Calculated properties

We ran r2SCAN meta-GGA on Mo3VC3 (Pm-3m) and found that its volume is 10.9 Å³ per atom. When SnZn15Cd8Mg8Te32 (P-4) is calculated with HSEsol, the volume is 31.1 Å³ per atom. When Au3Mg2SbO6 (C2/m) is calculated with HSE06 hybrid DFT, the volume is 13.0 Å³ per atom. We ran r²SCAN+rVV10 on Cd2Ca3O5 (C2/m) and found that its volume is 13.3 Å³ per atom. When Ni3Th (Cmcm) is calculated with r²SCAN+rVV10, the volume is 15.5 Å³ per atom. When DyLaO3 (Pnma) is calculated with r²SCAN+rVV10, the volume is 15.1 Å³ per atom. We ran r2SCAN meta-GGA on ScKSe2 (R-3m) and found that its volume is 26.1 Å³ per atom. We ran r²SCAN+rVV10 on Cd6Cs2S7 (P42nm) and found that its volume is 26.9 Å³ per atom. When Zr2WSi2 (P4/mbm) is calculated with r2SCAN meta-GGA, the volume is 17.0 Å³ per atom. We ran DFT (PBEsol) on Co4Ca7Na5N12 (Pm) and found that its volume is 14.5 Å³ per atom. When Ru3Sc2Si (P63/mmc) is calculated with r2SCAN meta-GGA, the volume is 15.8 Å³ per atom. When ZnCu2GeO4 (P2/c) is calculated with r2SCAN meta-GGA, the volume is 11.0 Å³ per atom. We ran r2SCAN meta-GGA on KInS2 (R-3m) and found that its volume is 24.0 Å³ per atom. Experimentally, KInS2 (C2/c) has a volume of 27.91 Å³/atom (diffraction). When W2TaAl2LiN6 (Cmcm) is calculated with r2SCAN meta-GGA, the volume is 9.2 Å³ per atom. When Ir28Zn28B (P3) (no spin) is calculated with r2SCAN meta-GGA, the volume is 13.8 Å³ per atom. We ran rev-vdW-DF2 on ReTe2 (P-1) and found that its volume is 25.9 Å³ per atom. We ran r2SCAN meta-GGA on CaIrIn4 (Pmma) and found that its volume is 23.2 Å³ per atom. When Zn9O9HF (C2) is calculated with HSE06+D3, the volume is 11.4 Å³ per atom. When ordered BeGe0.5Si0.5As2 (C2) is calculated with r²SCAN+rVV10, the volume is 19.2 Å³ per atom. We ran r2SCAN meta-GGA on Ti6GaC (R-3) and found that its volume is 15.5 Å³ per atom. We ran r²SCAN+rVV10 on AcBa4AsS4 (I4/m) and found that its volume is 32.8 Å³ per atom. When calcium ferrite-type MgAl2O4 (Pnma) is calculated with r2SCAN meta-GGA, the volume is 8.5 Å³ per atom. Experimentally, MgAl2O4 (Fd-3m) has a volume of 9.45 Å³/atom (diffraction). We ran r2SCAN meta-GGA on BaLiTeF (P4/nmm) and found that its volume is 24.8 Å³ per atom. We ran r2SCAN meta-GGA on Ga18Mg11S36 (P1) and found that its volume is 23.3 Å³ per atom. When Be4MgSe5 (I-4) is calculated with r²SCAN+rVV10, the volume is 18.7 Å³ per atom. We ran r²SCAN+rVV10 on HgSrTe2 (I4/mcm) and found that its volume is 30.7 Å³ per atom. We ran DFT (PBEsol) on RuSiAsP (Pnma) and found that its volume is 16.0 Å³ per atom. When Ti2GeO6 (I41/amd) is calculated with HSE06 hybrid DFT, the volume is 11.0 Å³ per atom. We ran r²SCAN+rVV10 on Co12Nd12CsSi12 (Cmmm) and found that its volume is 22.3 Å³ per atom. When Na4Li5Mg6GaSb8O32 (I-4) is calculated with r2SCAN meta-GGA, the volume is 11.8 Å³ per atom. We ran r2SCAN meta-GGA on Ni2CaO4 (Cmcm) and found that its volume is 9.8 Å³ per atom. We ran r2SCAN meta-GGA on Al6Ni9Si10 (R3m) and found that its volume is 13.1 Å³ per atom.